DFT results

Within B3LYP, inverse perovskite Ba₃PbO (No. 221) is found to have a theoretical minimum direct band gap of 0.476 eV. Within mBJ, SnO2 (P3221) (remark: doubtful) is found to have a hole eff. mass (directional harmonic avg.) of 3.679 m_0. Pb4SnS4Te (R3m) (+3% uniaxial strain along [010]) was studied in LDA, where its elastic strain energy equals 4.592 meV/atom and its σ_uniaxial (tensile > 0) equals 1.903 GPa. CaFeF4 (I4/mcm) (+2.4% biaxial strain in the (001) plane) was studied in PBEsol, where its largest on-site spin moment equals 3.638 μB, its elastic strain energy equals 6.887 meV/atom and its mean in-plane normal stress in the tension-positive convention equals 2.824 GPa. Within PBE, tetragonal niobium phosphide (No. 109) is found to have a cell volume per atom of 16 Å^3/atom. Within PET-OMAD-S+D3(BJ) (machine-learned potential), Cd2ZnTe3 (I-4m2) (-2% uniaxial strain along [001]) is found to have a cell volume per atom of 31 Å^3/atom. Within PBE+D3, SiS2-type beryllium chloride is found to have a theoretical minimum direct band gap of 6.781 eV. Within PBE, L12 LiAl₃ (+4.5% shear strain between [001] and [110]) is found to have a theoretical E_g of 0.0 eV. Within PBEsol, rhombohedral LiAgF₂ (No. 166) is found to have a calculated density of 5.413 g/cm³, an average nearest-neighbor distance ⟨d_NN⟩ of 2.017 Å, a lattice parameter a of 2.952 Å, a c lattice constant of 18.63 Å and a closest interatomic contact involving silver of 2.046 Å. C36 Laves phase TiCo₂ (-1% uniaxial strain along [0001]) was studied in PBEsol, where its cell volume per atom equals 12 Å^3/atom. In the lab, unstrained TiCo2 (Fd-3m) shows a volume of 12.55 Å³/atom (diffraction). VNiP2S6 (C2) was studied in r2SCANh, where its total magnetic moment per atom equals 0.1 μB/atom. hexagonal Re₃N (No. 187) (+3% biaxial strain in the (11-20) plane) was studied in PBE, where its average DOS within approximately ±0.2 eV of the Fermi level equals 0.471 states/eV per atom and its ⟨v_F⟩ equals 5.685 10⁵ m/s.